{"formula": "VWZn", "sg": "P3m1", "case": "-1% biaxial strain in the (11-20) plane", "xc": "r2SCAN", "unit cell dimension a [Å]": 4.380, "cell length c [Å]": 2.542, "crystallographic density D_x [g/cc]": 11.70, "average nearest-neighbor distance ⟨d_NN⟩ [Å]": 2.542, "shortest Zn nearest-neighbour distance [Å]": 2.542, "distance from Zn to its farthest first-shell neighbor [Å]": 3.087}
{"formula": "C16H24I4CuN2", "sg": "C2", "xc": "r2SCAN+D3(BJ)", "maximum site-projected spin moment [μ_B]": 0.372}
{"formula": "Sr4Ag3Ga", "sg": "Pmm2", "xc": "r2SCAN", "K_0 [GPa]": 30}
{"formula": "Li2Al2SeS3", "sg": "Amm2", "case": "P1 order with 50% unlike pairs", "xc": "PET-OMAD-S (machine-learned potential)", "average volume per atom [Å³ per atom]": 20.3}
{"formula": "sulvanite Cu3NbS4", "sg": "P-43m", "xc": "PBEsol", "orientationally averaged effective hole mass (harmonic average) [m₀]": 0.752}
{"formula": "Rb4CuAu3O8", "sg": "Cm", "case": "at 0.5 GPa", "xc": "HSE06", "average volume per atom [Å³ per atom]": 21.1}
{"formula": "Fe8Pt6CoPd", "sg": "P-1", "case": "at 10 GPa", "xc": "r2SCAN", "average volume per atom [Å³ per atom]": 13.1}
{"formula": "Sc3BiN", "sg": "Pm-3m", "xc": "r2SCAN", "ΔE_f [eV atom⁻¹]": -1.13}
{"formula": "Hf2Zn3Al3", "sg": "Pmmm", "xc": "r2SCAN", "ΔE_f [eV atom⁻¹]": -0.40, "expt.": "Hf2Zn3Al3 (alloy, Pm-3m): formation enthalpy = -360.8 kJ/mol, or -0.4674 eV/atom (300 K, direct drop calorimetry)"}
{"formula": "Zn4Cu3", "sg": "I4/mmm", "case": "-1.5% uniaxial strain along [110]", "xc": "r2SCAN", "mean density of states in a window of roughly ±0.2 eV centred on E_F [states/eV per atom]": 0.218, "total energy per atom referenced to zero strain [meV per atom]": 1.091, "uniaxial tensile stress (negative in compression) [GPa]": -1.413}
{"formula": "Os4Al", "sg": "I4/m", "case": "on the lattice of Fe4Al", "xc": "r2SCAN-L", "mean density of states in a window of roughly ±0.2 eV centred on E_F [states/eV per atom]": 0.659}
{"formula": "Al2B2P3As", "sg": "P3m1", "xc": "HSE06", "c33 [GPa]": 309.4, "c44 [GPa]": 48.65, "Poisson's ratio ν_H in the Hill approximation": 0.235, "Vickers hardness H_V from an empirical formula [GPa]": 10.52, "longitudinal sound speed in the polycrystalline material [km s⁻¹]": 8.062, "polycrystalline shear wave velocity [km s⁻¹]": 4.746}
{"formula": "VPt7", "sg": "Fm-3m", "xc": "LDA", "mean density of states in a window of roughly ±0.2 eV centred on E_F [states/eV per atom]": 1.454, "spin polarization near the Fermi level [%]": 27.25, "maximum site-projected spin moment [μ_B]": 1.101}
{"formula": "NiO", "sg": "R-3m", "xc": "PBEsol", "average electron effective mass [m₀]": 0.90}
{"formula": "MnCrF5", "sg": "C2/c", "xc": "r2SCAN", "net magnetization [μB per atom]": 1.14}
{"formula": "Ru2HfVN4", "sg": "R3m", "xc": "PET-OMat-S (machine-learned potential)", "remark": "without LO-TO splitting", "highest Γ-point phonon frequency [cm-1]": 638}